With WC, we obtain for Ge-I a calculated Vickers hardness (empirical relation) of 6.997 GPa, a longitudinal acoustic velocity (polycrystalline average) of 4.978 km/s, an isotropic aggregate V_S of 2.974 km/s and a Debye temperature from elastic constants of 344.4 K. In experiments on Ge (Fd-3m), the Vickers hardness is 7.5 GPa (single crystal, 300 K), the longitudinal speed of sound is 5400 m/s (low frequency), the transverse speed of sound is 3.1 km/s (293 K) and the Debye temperature is 374 K (compiled low-temperature limit).